compound  space group  case  theory  remark  calculated band gap [eV]  experimental value
SnFeLaBaO<sub>6</sub>  No. 7  (001)-layered antiferromagnetic order  TASK  -  2.2  -
IrMgKCl<sub>6</sub>  No. 149  in the RbMgIrCl<sub>6</sub> lattice  DD-r2SCANH  -  5.7  -
InGa<sub>3</sub>As<sub>4</sub>  No. 156  -  SCAN  doubtful: the gap is so narrow that the bands may be crossed or inverted  0.1  In0.25Ga0.75As (alloy, F-43m): band gap 1.18 eV (film, strained on GaAs, optical measurement)
PbSnO<sub>3</sub> (lead metastannate)  No. 12  biaxial ε<sub>∥</sub> = -1.5%, (001) plane  rev-vdW-DF2  -  1.9  unstrained PbSnO3 (Fd-3m): band gap 2.8 eV (powder, UV-vis diffuse reflectance)
Ru<sub>3</sub>Ge  No. 221  -  DFT-HSE06  -  0.0  -
SrGeP<sub>2</sub>O<sub>8</sub>  No. 12  biaxial ε<sub>∥</sub> = +1.2%, (001) plane  DD-r2SCANH  -  8.4  -
MnCoFe  No. 62  ε = +2% along [010], all other strain components zero  DFT-r2SCAN  -  0.0  -
Mo<sub>3</sub>S<sub>2</sub>Te<sub>4</sub>  No. 156  1.5 GPa  HSE06+D3(BJ)  -  0.0  -
Li<sub>2</sub>RbBrCl<sub>2</sub>  No. 71  -  N12-SX  -  6.1  -
Ga<sub>4</sub>ScY<sub>3</sub>O<sub>12</sub>  No. 6  in the Y<sub>3</sub>ScAl<sub>4</sub>O<sub>12</sub> lattice  DFT-HSE06  -  6.8  -
CaVS3  Pnma  -  r2SCAN+rVV10  -  0.0  -
Ac<sub>2</sub>ZnO<sub>4</sub>  No. 139  biaxial ε<sub>∥</sub> = +0.5%, (001) plane  DFT-HSE06  -  2.5  -
Mn<sub>5</sub>Ba<sub>5</sub>O<sub>13</sub>  No. 83  -  DFT-HSE06  doubtful  0.3  -
Na2UF8  I4/mmm  +1.2% biaxial strain in the (001) plane  r2SCAN+D3(BJ)+SOC  -  3.1  -
MnPdRhFe  No. 119  6 GPa  DFT-r2SCAN  doubtful: it relaxed to a cell whose proportions differ from the given one's by over 8%  0.0  -
SnAuCu  No. 166  -  DFT-r2SCAN  -  0.0  -
CoPtFeMn  No. 44  -  HSE12s  doubtful: it relaxed to a cell whose proportions differ from the given one's by over 8%  0.0  -
Fe5Pt6Mn  Cmmm  -  WC  -  0.0  -
CdAgAsS<sub>4</sub>  No. 82  -  DFT-HSE06  -  2.6  -
SnSc<sub>2</sub>Te  No. 122  -  MS2  -  0.4  -
SbAs (antimony arsenide)  No. 51  Pmma ordered phase, 67% dissimilar pairs  HSE06+D3(BJ)  -  0.0  SbAs (R3m): band gap 0 eV (metallic, no gap)
Ag<sub>2</sub>SiS<sub>3</sub>  No. 14  uniaxial [010] strain of +2%  GW (G0W0 from r2SCAN)  -  2.5  -
AlSc<sub>6</sub>N<sub>7</sub>  No. 139  -  DFT-PBEsol  -  0.0  -
RuCr<sub>3</sub>Nb<sub>2</sub>Mn<sub>2</sub>  No. 47  -  DFT-PBEsol  doubtful  0.0  -